## Sc2InAlO6 (space group P-6m2)
PBE0 results
computed direct gap E_g,dir: 5.089 eV

## Ti2Sn2S5Se3 (space group Pm), -2.4% uniaxial strain along [100], other dimensions held
rev-vdW-DF2 results
N(E) within ~0.4 eV of E_F: 0.295 states/eV per atom
E_strain: 4.763 meV atom⁻¹
uniaxial stress (+ tensile, − compressive): -2.734 GPa

## cubic vacancy-ordered double perovskite Rb2TeI6
DFT-PBE results
remark: without LO-TO splitting
highest Γ-point phonon frequency: 157 cm-1

## B3PAs2 (space group Imm2)
DFT-PBEsol results
lowest zone-centre optic mode frequency (negative when imaginary): 180.1 cm-1

## hexagonal-diamond Ge, +3.6% biaxial strain in the (10-10) plane
Tersoff (force field) results
mean atomic volume: 24 Å³/atom
experiment: unstrained Ge (Fd-3m): volume = 22.64 Å³/atom (298 K, diffraction)

## cubic diamond (C), at 9 GPa
DFT-r2SCAN results
mean atomic volume: 6 Å³/atom
experiment: C (Fd-3m) at ambient pressure: volume = 5.67 Å³/atom (diffraction)

## CdLiBi (space group P4/nmm)
DFT-HSE06 results
computed energy band gap: 0.0 eV

## SrPd2AsBi (space group I4mm)
LAK results
remark: doubtful: it includes the strain energy of another functional's geometry
ΔE_f: -0.6 eV per atom

## Y3CdAlS7 (space group P63), -0.75% biaxial strain in the (0001) plane
DFT-PBEsol results
E_strain: 0.794 meV atom⁻¹
half-trace of the in-plane stress tensor (compression negative): -0.734 GPa

## normal spinel Zn2SnO4
DFT-HSE06 results
computed energy band gap: 2.1 eV

## NbMoSe3Te (space group P3m1)
r²SCAN+rVV10 results
ΔE_f: -0.7 eV per atom

## Sr2InTaO6 (space group C2/m)
DFT-PBE results
computed energy band gap: 3.8 eV
experiment: Sr2InTaO6 (P21/c): band gap = 3.84 eV (powder, diffuse reflectance)

## PbZnSeTe (space group R3m)
TPSS results
remark: doubtful: it includes the strain energy of another functional's geometry
ΔE_f: -0.3 eV per atom

## rock-salt AgCl, +3.38% shear strain between [110] and [001]
PET-OMAD-S (machine-learned potential) results
E_strain: 0.348 meV atom⁻¹
shear stress component: 0.160 GPa

## MoSi2C3 (space group P3m1)
TPSS results
mean atomic volume: 11 Å³/atom

## CsPbBr3 (space group Pnma)
PET-OMAD-S+D3(BJ) (machine-learned potential) results
ΔE_f: -1.5 eV per atom